Compound  Space group  Theory  Result  experiment
IInTe  P2_1/c, No. 14  rev-vdW-DF2  cell volume per atom 38.9 Å³ per atom  volume = 38.96 Å³/atom (diffraction)
B2O6RbTa  Pmn2_1, No. 31  r²SCAN  computed Eg^dir 4.37 eV  -